With r2SCAN, we obtain for monoclinic Ta5Ag (space group C2/m) an average volume per atom of 18.0 Å³/atom.

Calculations on orthorhombic GaBrCl2 (space group Fddd) with r2SCAN+rVV10 yield an average volume per atom of 24.0 Å³/atom.

With r2SCAN+U, we obtain for monoclinic AgMo2(PO4)3 (space group C2) an average volume per atom of 13.6 Å³/atom.

With r2SCAN, we obtain for rhombohedral Gd2Y3Sc27O48 (space group R-3) an average volume per atom of 12.4 Å³/atom.

Calculations on Ba3La2GeS4 (space group Cm) with r2SCAN yield an average volume per atom of 31.2 Å³/atom.

Calculations on orthorhombic Sr2MnO3 (space group Pnma) with r2SCAN+U yield an average volume per atom of 15.4 Å³/atom.

Calculations on orthorhombic K2PdHg2 (space group Cmce) with optB86b-vdW yield an average volume per atom of 29.9 Å³/atom.

Calculations on monoclinic Ti5Sn2O12 (space group P2_1/m) with r2SCAN+U+rVV10 yield an average volume per atom of 19.9 Å³/atom.

Calculations on NaNb8C6S4 (space group P2/m) with r2SCAN yield an average volume per atom of 14.3 Å³/atom.

Calculations on Mo5Si3C (space group P63/mcm) with r2SCAN yield an average volume per atom of 13.3 Å³/atom.

Calculations on monoclinic Ba4Ti4Ge5O22 (space group C2/m) with HSE06 yield an average volume per atom of 13.3 Å³/atom.

With r2SCAN, we obtain for CsNi4As2 (space group R-3m) an average volume per atom of 18.0 Å³/atom.

With PBEsol, we obtain for tetragonal Y10HfN12 (space group I4mm) an average volume per atom of 14.3 Å³/atom.

Calculations on tetragonal TlCu2Te2 (space group I4/mmm) with r2SCAN yield an average volume per atom of 25.1 Å³/atom.

With r2SCAN, we obtain for orthorhombic La2SeS2 (space group Pnma) an average volume per atom of 26.2 Å³/atom.

With r2SCAN, we obtain for Ti2BO (space group R-3m) an average volume per atom of 10.2 Å³/atom.

With r2SCAN+rVV10, we obtain for Sc3In3Se4S2 (space group P-3m1) an average volume per atom of 24.1 Å³/atom.

Calculations on RbPbBiTeO6 (space group Pmn21) with r2SCAN yield an average volume per atom of 15.4 Å³/atom.

Calculations on AgCuMgSiTe3Se (space group Pc) with r2SCAN+rVV10 yield an average volume per atom of 27.4 Å³/atom.

Calculations on Cd3ZnP8 (space group P21) with r2SCAN yield an average volume per atom of 22.4 Å³/atom.

With r2SCAN+rVV10, we obtain for trigonal PbTiI6 (space group P-3m1) an average volume per atom of 44.4 Å³/atom.

With r2SCAN+rVV10, we obtain for tetragonal Ba2HfS4 (space group I4/mmm) an average volume per atom of 27.2 Å³/atom.

With r2SCAN, we obtain for monoclinic Fe3Zn3B (space group Pm) an average volume per atom of 12.9 Å³/atom.

Calculations on ZrSnO4 (space group P2/c) with r2SCAN yield an average volume per atom of 12.2 Å³/atom.

With r2SCAN+rVV10, we obtain for tetragonal Li2ZnSnSe4 (space group I-4) an average volume per atom of 24.3 Å³/atom. In the lab, Li2ZnSnSe4 (Pc) shows a volume of 24.45 Å³/atom (296 K, diffraction).

With r2SCAN, we obtain for triclinic SrBi2B4O10 (space group P-1) an average volume per atom of 12.3 Å³/atom.

Calculations on tetragonal CoGa3 (space group P4_2/mnm) with r2SCAN+rVV10 yield an average volume per atom of 15.1 Å³/atom. In experiments on it, the volume is 15.60 Å³/atom (diffraction).

With r2SCAN, we obtain for orthorhombic NbSi (space group Cmcm) an average volume per atom of 15.3 Å³/atom.

With r2SCAN, we obtain for tetragonal PtSO4 (space group P4_2/m) an average volume per atom of 13.7 Å³/atom.

With r2SCAN+rVV10, we obtain for monoclinic SbAs3O6 (space group P2_1) an average volume per atom of 15.7 Å³/atom.

Calculations on monoclinic La2Pd (space group C2/m) with r2SCAN yield an average volume per atom of 30.4 Å³/atom.

Calculations on monoclinic ReAsTeO7 (space group Pc) with r2SCAN+rVV10 yield an average volume per atom of 15.9 Å³/atom.